Task: estimate the r2SCAN+D3(BJ) result for TiNbCu (P4/nmm).
Answer: average volume per atom 15.1 Å^3/atom

Task: estimate the DFT-r2SCAN result for CaMg2Tl4Al2 (C2/m).
Answer: average volume per atom 24.7 Å^3/atom

Task: estimate the DFT-r2SCAN result for ScAlN2 (P4/nmm).
Answer: average volume per atom 10.0 Å^3/atom

Q: What does HSE06+D3 give for VNICl3 (P-1)?
A: The average volume per atom is 27.3 Å^3/atom.

Task: estimate the PET-OMAD-S (machine-learned potential) result for CsTl2NbTe4 (I-42m).
Answer: average volume per atom 37.8 Å^3/atom

Task: estimate the r2SCAN+D3(BJ)-ATM result for Cs2RhF4Cl2 (I4/mmm).
Answer: average volume per atom 22.5 Å^3/atom

Q: What does r2SCAN+rVV10 give for Sn2PtSe6 (C2/m)?
A: The average volume per atom is 24.7 Å^3/atom.

Q: What does rigid-ion Morse (force field) give for Ca3MgGe8O20 (Pm)?
A: The average volume per atom is 10.9 Å^3/atom.

Q: What does DFT-r2SCAN give for Li2MgTiO4 (I-4m2)?
A: The average volume per atom is 8.9 Å^3/atom.

Task: estimate the GFN1-xTB (tight binding) result for Pt8Bi (C2/m).
Answer: average volume per atom 17.9 Å^3/atom

Task: estimate the DFT-PBEsol result for WIr (Cmmm).
Answer: average volume per atom 14.9 Å^3/atom
In the lab, WIr (Pmma) shows a volume of 14.78 Å³/atom (diffraction).

Q: What does PET-MAD-S 1.6 (machine-learned potential) give for YZrHCl (R3m)?
A: The average volume per atom is 19.5 Å^3/atom.

Task: estimate the DFT-r2SCAN result for Zr5W (P-1).
Answer: average volume per atom 21.9 Å^3/atom

Q: What does PET-OMat-S (machine-learned potential) give for SmCuSi (P63/mmc)?
A: The average volume per atom is 19.6 Å^3/atom.
Measurements on SmCuSi (P63/mmc) find a volume of 19.39 Å³/atom (diffraction).

Q: What does DFT-r2SCAN give for Cs4BaSrCd2As4 (I-42m)?
A: The average volume per atom is 37.2 Å^3/atom.

Q: What does DFT-r2SCAN give for Cr4Ga (I4/m)?
A: The average volume per atom is 11.8 Å^3/atom.